Within PBEsol, monoclinic HgZn7Te8 in Pm, no. 6 (-1.5% biaxial strain in the (010) plane) is found to have a volume of 28 Å³ per atom.
Within LDA, Cu6Sn5 in C2/c (-1.5% biaxial strain in the (001) plane) is found to have a volume of 17 Å³ per atom. When unstrained Cu6Sn5 (C2/c) is measured, the volume is 17.78 Å³/atom (diffraction).
Within PET-OMat-S (machine-learned potential), tetragonal ScIrSi3 in I4mm, no. 107 (+3% uniaxial strain along [110]) is found to have a volume of 17 Å³ per atom.
Within PBEsol, monoclinic Li4YTaO6 in C2, no. 5 (+2.4% uniaxial strain along [100]) is found to have a volume of 10 Å³ per atom.
Within PBE+U, GdEr3S5Se in P21/m is found to have a volume of 24 Å³ per atom.
monoclinic Sc3InN4 in P2_1/m, no. 11 was studied in PBE, where its volume equals 12 Å³ per atom.
Within r2SCAN+D3(BJ)-ATM, ThSn in Pm-3m is found to have a volume of 29 Å³ per atom.
cubic SnP2 in Pa-3, no. 205 was studied in MACE-MPA-0 (machine-learned potential), where its volume equals 21 Å³ per atom.
Within MACE-MPA-0+D3(BJ) (machine-learned potential), orthorhombic Y2GaAlN4 in Imma, no. 74 (Imma order with 46% unlike pairs) is found to have a volume of 11 Å³ per atom.
Within PBEsol, tetragonal Mo2Co2Ni in I4/mmm, no. 139 is found to have a volume of 12 Å³ per atom.
rorisite (CaFCl) in P4/nmm, no. 129 was studied in PBEsol, where its volume equals 17 Å³ per atom. In experiments on it, the volume is 17.23 Å³/atom (diffraction).
Within LDA, rhombohedral Ga2NP in R3m, no. 160 is found to have a volume of 15 Å³ per atom.
hexagonal TiNbN2 in P-6m2, no. 187 was studied in PET-OMAD-S (machine-learned potential), where its volume equals 10 Å³ per atom.
Within r2SCAN, monoclinic La2Lu2N3F3 in Pm, no. 6 is found to have a volume of 16 Å³ per atom.
Within r2SCAN, orthorhombic Co7Ni in Pmm2, no. 25 (-1.5% biaxial strain in the (001) plane) is found to have a volume of 10 Å³ per atom.
rock-salt PbTe (at 2 GPa) was studied in PET-OMAD-S (machine-learned potential), where its volume equals 32 Å³ per atom. Measurements on PbTe (Fm-3m) at ambient pressure find a volume of 29.18 Å³/atom (diffraction).